| formula | space group | system | lab value | theory | remark | result |
|---|---|---|---|---|---|---|
| hexagonal Hf₄ZnSnN₂ | P-6m2, #187 | - | - | vdW-DF3-opt2 | - | volume 16 Å³/atom |
| trigonal Hf₂Se₃Te | P3m1, #156 | uniaxially strained by -0.75% along [1-100] | - | HSE06+D3(BJ) | - | volume 25 Å³/atom |
| In3Ga2AsSb4 | R3m | - | - | HSE06 | - | volume 31 Å³/atom |
| 27R-SiC | R3m | - | SiC (3C (zinc blende), F-43m): highest zone-centre phonon 797.5 cm⁻¹ (292 K, FTIR reflectance) | HSE06 | without LO-TO splitting | top optical phonon 979 cm-1 |
| MoCuAl2 | P4/mmm | - | - | optB88-vdW | - | volume 14 Å³/atom |
| trigonal VSn₂S₂Se₄ | P3m1, #156 | - | - | HSE06 | doubtful: it includes the strain energy of another functional's geometry | energy of formation -0.5 eV/atom |
| rhombohedral Al₃B₂P₃N₂ | R3m, #160 | - | - | r2SCAN+SOC | - | density of states within about 0.2 eV of the Fermi level 0.091 states/eV per atom |
| tetragonal BeInAlSe₄ | I-4, #82 | - | - | GGA-PBEsol | - | volume 24 Å³/atom |